First-principles data

vdW-DF run on Ti2TaVSi4 in Pmmm finished: mean atomic volume = 15.3 Å³ per atom
GFN1-xTB (tight binding) run on GeSi2N4 in Fd-3m, cubic finished: mean atomic volume = 9.5 Å³ per atom
PET-OMat-S (machine-learned potential) run on Nb2TaC3 in I4/mmm, tetragonal finished: mean atomic volume = 11.4 Å³ per atom
SevenNet-l3i5 (machine-learned potential) run on rock-salt AgBr in Fm-3m finished: mean atomic volume = 25.1 Å³ per atom; vs measured: volume 24.07 Å³/atom (diffraction)
r2SCAN+D3(BJ) run on InSc4N5 in C2/m, monoclinic finished: mean atomic volume = 11.5 Å³ per atom
PET-OMat-S (machine-learned potential) run on T′-phase CuLa2O4 finished: mean atomic volume = 14.6 Å³ per atom; vs measured: CuLa2O4 (Cmce): volume 13.58 Å³/atom (diffraction)
PET-MAD-S 1.6+D3(BJ) (machine-learned potential) run on Si2SeS3 in Cm, monoclinic finished: mean atomic volume = 25.5 Å³ per atom
PBE+D3(BJ) run on ZrHf3Te4SSe3 in Cm, monoclinic finished: mean atomic volume = 26.4 Å³ per atom
MACE-MPA-0 (machine-learned potential) run on hexagonal close-packed Ti finished: mean atomic volume = 17.3 Å³ per atom; vs measured: volume 17.66 Å³/atom (diffraction)
DFT-r2SCAN run on zinc-blende HgSe finished: mean atomic volume = 29.7 Å³ per atom; vs measured: volume 28.07 Å³/atom (diffraction)
DFT-r2SCAN run on NbTaAsP in Pc, monoclinic finished: mean atomic volume = 16.7 Å³ per atom
DFT-PBE run on ST12 C finished: mean atomic volume = 5.6 Å³ per atom; vs measured: C (Fd-3m): volume 5.67 Å³/atom (283 K, diffraction)
PET-OMAD-S (machine-learned potential) run on Cd3SSe2 in I-4m2, tetragonal finished: mean atomic volume = 27.0 Å³ per atom
DFT-PBEsol run on Al3Co6TaNi2 in Pmm2, orthorhombic finished: mean atomic volume = 11.6 Å³ per atom
DFT-r2SCAN run on rock-salt SnS in Fm-3m, cubic finished: mean atomic volume = 24.4 Å³ per atom; vs measured: volume 24.39 Å³/atom (diffraction)
PET-OMat-S (machine-learned potential) run on Fe4SeTe3 in Fmm2, orthorhombic finished: mean atomic volume = 21.9 Å³ per atom
DFT (LDA) run on Ga2FeWGe2 in P-4m2, tetragonal finished: mean atomic volume = 15.3 Å³ per atom
DFT-PBE run on In4NSbAs2 in P1, triclinic finished: mean atomic volume = 27.8 Å³ per atom
MACE-MPA-0 (machine-learned potential) run on MgSiN2 in P3m1 finished: mean atomic volume = 11.0 Å³ per atom
DFT-r2SCAN run on Li2BrCl in P4/mmm, tetragonal finished: mean atomic volume = 18.7 Å³ per atom
DFT-PBEsol run on ZrTi2GeO8 in Pm finished: mean atomic volume = 17.1 Å³ per atom
DFT-PBEsol run on PbAg3 in Fm-3m, cubic finished: mean atomic volume = 19.3 Å³ per atom
rev-vdW-DF2 run on Mo2SeTe3 in Pmm2, orthorhombic finished: mean atomic volume = 24.2 Å³ per atom
DFT-r2SCAN run on Al6CuPt2 in I4/mmm, tetragonal finished: mean atomic volume = 16.7 Å³ per atom
DFT-PBE run on PbSi3C2Ge2 in Cmm2, orthorhombic finished: mean atomic volume = 17.4 Å³ per atom
PET-OMAD-S (machine-learned potential) run on In2Al2PAs3 in Pmm2, orthorhombic finished: mean atomic volume = 24.7 Å³ per atom
PET-OMAD-S (machine-learned potential) run on Al2ScP3 in P-6m2, hexagonal finished: mean atomic volume = 16.7 Å³ per atom
DFT-PBE run on TaScGe4 in F222, orthorhombic finished: mean atomic volume = 17.2 Å³ per atom
PET-OMat-S (machine-learned potential) run on zinc-blende SiC finished: mean atomic volume = 10.5 Å³ per atom; vs measured: volume 10.35 Å³/atom (diffraction)
SevenNet-0 (machine-learned potential) run on Fe3Si in Pm-3m, cubic finished: mean atomic volume = 11.3 Å³ per atom; vs measured: Fe3Si (Fm-3m): volume 11.34 Å³/atom (diffraction)
PET-OMat-S (machine-learned potential) run on ScLi in C2/m, monoclinic finished: mean atomic volume = 21.4 Å³ per atom
SevenNet-l3i5 (machine-learned potential) run on Al2CoRu in P4/mmm, tetragonal finished: mean atomic volume = 12.7 Å³ per atom